Simulation summary

r2SCAN shifted to the HSE06 gap run on TlAg(CO3)2 (R-3) finished: refractive index at long wavelengths = 1.95, electronic permittivity = 3.81, refractive index at 589 nm = 2.07, birefringence at long wavelengths = 0.226, birefringence at 589 nm = 0.253, onset of direct absorption at 1 per μm = 2.48 eV
r2SCAN shifted to the HSE06 gap run on KTl2ZnF5 (Immm) finished: refractive index at long wavelengths = 1.77, electronic permittivity = 3.14, refractive index at 589 nm = 1.81, birefringence at long wavelengths = 0.047, birefringence at 589 nm = 0.060, Abbe number = 25
r2SCAN+U shifted to the HSE06 gap run on ZnNiGaO4 (C2/c) finished: refractive index at long wavelengths = 2.27, electronic permittivity = 5.15, refractive index at 589 nm = 2.64, birefringence at long wavelengths = 0.218, birefringence at 589 nm = 0.197, onset of direct absorption at 1 per μm = 2.22 eV
r2SCAN+U shifted to the HSE06 gap run on Li2UPuF8 (I-4) finished: refractive index at long wavelengths = 1.66, electronic permittivity = 2.74, refractive index at 589 nm = 1.42, birefringence at long wavelengths = 0.176, birefringence at 589 nm = 0.413, onset of direct absorption at 1 per μm = 1.62 eV
r2SCAN+rVV10 shifted to the HSE06 gap run on CsRb2LaCl6 (R3) finished: refractive index at long wavelengths = 1.56, electronic permittivity = 2.43, refractive index at 589 nm = 1.58, birefringence at long wavelengths = 0.007, birefringence at 589 nm = 0.007, Abbe number = 47
r2SCAN shifted to the HSE06 gap run on Na2Ca2(CO3)3 (Amm2) finished: refractive index at long wavelengths = 1.58, electronic permittivity = 2.50, refractive index at 589 nm = 1.59, birefringence at long wavelengths = 0.055, birefringence at 589 nm = 0.058, Abbe number = 64; vs observed: refractive index = 1.555 (shortite, at 589 nm, single listed index)
r2SCAN+rVV10 shifted to the HSE06 gap run on 12R-PbI2 finished: refractive index at long wavelengths = 2.46, electronic permittivity = 6.04, refractive index at 589 nm = 2.65, birefringence at long wavelengths = 0.040, birefringence at 589 nm = 0.057, Abbe number = 9.8; vs observed: PbI2 (P-3m1): refractive index = 2.7, electronic permittivity = 7.2 (single crystal, in the basal plane, 300 K, spectroscopic ellipsometry)
r2SCAN+rVV10 shifted to the HSE06 gap run on Cs2NpO2Br4 (C2/m) finished: refractive index at long wavelengths = 1.83, electronic permittivity = 3.33, refractive index at 589 nm = 1.89, birefringence at long wavelengths = 0.105, birefringence at 589 nm = 0.169, onset of direct absorption at 1 per μm = 3.08 eV
r2SCAN+U shifted to the HSE06 gap run on U2O(PO4)2 (Cmce) finished: refractive index at long wavelengths = 1.72, electronic permittivity = 2.98, refractive index at 589 nm = 1.75, birefringence at long wavelengths = 0.097, birefringence at 589 nm = 0.102, Abbe number = 41
r2SCAN shifted to the HSE06 gap run on BaPaPO2 (P4mm) finished: refractive index at long wavelengths = 2.59, electronic permittivity = 6.71, refractive index at 589 nm = 2.93, birefringence at long wavelengths = 0.511, birefringence at 589 nm = 0.774, onset of direct absorption at 1 per μm = 2.42 eV
r2SCAN shifted to the HSE06 gap run on ordered Mg0.5Zn0.5O (Pna2_1) finished: refractive index at long wavelengths = 1.77, electronic permittivity = 3.12, refractive index at 589 nm = 1.80, birefringence at long wavelengths = 0.010, birefringence at 589 nm = 0.012, Abbe number = 29
r2SCAN+U shifted to the HSE06 gap run on Ba2V3O9 (P2_1) finished: refractive index at long wavelengths = 1.96, electronic permittivity = 3.86, refractive index at 589 nm = 2.01, birefringence at long wavelengths = 0.061, birefringence at 589 nm = 0.068, Abbe number = 30
r2SCAN shifted to the HSE06 gap run on K2SiH2F4 (C2/m) finished: refractive index at long wavelengths = 1.46, electronic permittivity = 2.12, refractive index at 589 nm = 1.47, birefringence at long wavelengths = 0.020, birefringence at 589 nm = 0.022, Abbe number = 84
r2SCAN+rVV10 shifted to the HSE06 gap run on ordered K0.5Na0.5AgI2 (I222) finished: refractive index at long wavelengths = 2.01, electronic permittivity = 4.06, refractive index at 589 nm = 2.11, birefringence at long wavelengths = 0.163, birefringence at 589 nm = 0.188, Abbe number = 15
r2SCAN+rVV10 shifted to the HSE06 gap run on BaSrMnTe3 (Cmcm) finished: refractive index at long wavelengths = 2.48, electronic permittivity = 6.13, refractive index at 589 nm = 2.73, birefringence at long wavelengths = 0.039, birefringence at 589 nm = 0.074, onset of direct absorption at 1 per μm = 2.61 eV
r2SCAN+U+rVV10 shifted to the HSE06 gap run on CoVBr6 (C2/m) finished: refractive index at long wavelengths = 2.42, electronic permittivity = 5.85, refractive index at 589 nm = 1.86, birefringence at long wavelengths = 0.318, birefringence at 589 nm = 1.840, onset of direct absorption at 1 per μm = 1.64 eV
r2SCAN+rVV10 shifted to the HSE06 gap run on C9H8Cl2O (P21/c) finished: refractive index at long wavelengths = 1.77, electronic permittivity = 3.14, refractive index at 589 nm = 1.83, birefringence at long wavelengths = 0.307, birefringence at 589 nm = 0.372, Abbe number = 18
r2SCAN shifted to the HSE06 gap run on Ba2SrNp3N8 (R3m) finished: refractive index at long wavelengths = 2.72, electronic permittivity = 7.39, refractive index at 589 nm = 3.16, birefringence at long wavelengths = 0.480, birefringence at 589 nm = 0.798, onset of direct absorption at 1 per μm = 2.13 eV
r2SCAN+rVV10 shifted to the HSE06 gap run on C2H8CoMoN2O4 (P2_1/c) finished: refractive index at long wavelengths = 1.80, electronic permittivity = 3.24, refractive index at 589 nm = 1.83, birefringence at long wavelengths = 0.048, birefringence at 589 nm = 0.057, Abbe number = 34
r2SCAN+rVV10 shifted to the HSE06 gap run on K4Sm3TbTe8 (R-3m) finished: refractive index at long wavelengths = 2.52, electronic permittivity = 6.34, refractive index at 589 nm = 2.86, birefringence at long wavelengths = 0.185, birefringence at 589 nm = 0.350, onset of direct absorption at 1 per μm = 2.70 eV
r2SCAN+U shifted to the HSE06 gap run on RbMnP3O9 (Pnma) finished: refractive index at long wavelengths = 1.55, electronic permittivity = 2.39, refractive index at 589 nm = 1.56, birefringence at long wavelengths = 0.023, birefringence at 589 nm = 0.024, Abbe number = 74
r2SCAN shifted to the HSE06 gap + spin-orbit coupling run on CaYb(CN2)Br2 (Cm) finished: refractive index at long wavelengths = 1.96, electronic permittivity = 3.84, refractive index at 589 nm = 2.08, birefringence at long wavelengths = 0.239, birefringence at 589 nm = 0.268, onset of direct absorption at 1 per μm = 2.67 eV
r2SCAN shifted to the HSE06 gap run on CsOCN (Ima2) finished: refractive index at long wavelengths = 1.60, electronic permittivity = 2.56, refractive index at 589 nm = 1.62, birefringence at long wavelengths = 0.149, birefringence at 589 nm = 0.158, Abbe number = 53
r2SCAN+rVV10 shifted to the HSE06 gap run on GaGeI3 (Cmcm) finished: refractive index at long wavelengths = 2.93, electronic permittivity = 8.59, refractive index at 589 nm = 3.40, birefringence at long wavelengths = 0.134, birefringence at 589 nm = 0.230, onset of direct absorption at 1 per μm = 2.55 eV
r2SCAN shifted to the HSE06 gap run on pyrite-type FeSe2 finished: refractive index at long wavelengths = 3.67, electronic permittivity = 13.4, refractive index at 589 nm = 4.25, onset of direct absorption at 1 per μm = 1.67 eV, calculated onset above band gap = 0.08 eV, onset of direct absorption at 10 per μm = 2.62 eV
r2SCAN shifted to the HSE06 gap + spin-orbit coupling run on Cs3Re3S4I4 (Fm-3m) finished: refractive index at long wavelengths = 2.26, electronic permittivity = 5.09, refractive index at 589 nm = 2.40, Abbe number = 10, onset of direct absorption at 1 per μm = 3.07 eV, calculated onset above band gap = 0.10 eV
r2SCAN shifted to the HSE06 gap run on RaCu3O4 (Cmmm) finished: refractive index at long wavelengths = 2.21, electronic permittivity = 4.87, refractive index at 589 nm = 2.39, birefringence at long wavelengths = 0.623, birefringence at 589 nm = 0.865, Abbe number = 6.9
r2SCAN shifted to the HSE06 gap run on Gd3CdAlS7 (P6_3) finished: refractive index at long wavelengths = 2.50, electronic permittivity = 6.26, refractive index at 589 nm = 2.64, birefringence at long wavelengths = 0.020, birefringence at 589 nm = 0.025, Abbe number = 15
r2SCAN shifted to the HSE06 gap run on Nd2TiO5 (Pnma) finished: refractive index at long wavelengths = 1.99, electronic permittivity = 3.95, refractive index at 589 nm = 2.03, birefringence at long wavelengths = 0.017, birefringence at 589 nm = 0.017, Abbe number = 36
r2SCAN+U shifted to the HSE06 gap run on Cu2FeAlO4 (P-3m1) finished: refractive index at long wavelengths = 2.41, electronic permittivity = 5.80, refractive index at 589 nm = 2.99, birefringence at long wavelengths = 0.187, birefringence at 589 nm = 0.633, onset of direct absorption at 1 per μm = 1.88 eV
r2SCAN shifted to the HSE06 gap run on NaBa4B10O18BrF2 (P2_1/c) finished: refractive index at long wavelengths = 1.66, electronic permittivity = 2.76, refractive index at 589 nm = 1.68, birefringence at long wavelengths = 0.012, birefringence at 589 nm = 0.012, Abbe number = 67
r2SCAN shifted to the HSE06 gap run on K3BiHg2O6 (C2/m) finished: refractive index at long wavelengths = 2.02, electronic permittivity = 4.07, refractive index at 589 nm = 2.10, birefringence at long wavelengths = 0.238, birefringence at 589 nm = 0.253, onset of direct absorption at 1 per μm = 2.72 eV